When Al7P2As3Sb2 in R3m is calculated with HSE, the volume is 24 Å³ per atom.
When Cu2GaAlO4 in P-6m2 is calculated with GGA-PBEsol, the volume is 10 Å³ per atom.
We ran GFN1-xTB (tight binding) on VRh7 in Fm-3m and found that its volume is 13 Å³ per atom.
Measurements on BiSeI (Pnma) find a volume of 32.34 Å³/atom (293 K, diffraction). We ran HSE06+D3(BJ) on bismuth selenide iodide in P21/m and found that its volume is 33 Å³ per atom.
When Mo3Cu in Cmmm is calculated with EAM (force field), the volume is 15 Å³ per atom.
When spinel dizinc stannate in Fd-3m is calculated with AM05, the volume is 12 Å³ per atom.
We ran GGA-PBEsol on Cs2Al2N2S in C2/m and found that its volume is 20 Å³ per atom.
When LiSeS7 in Cm is calculated with r²SCAN+D3(BJ), the volume is 21 Å³ per atom.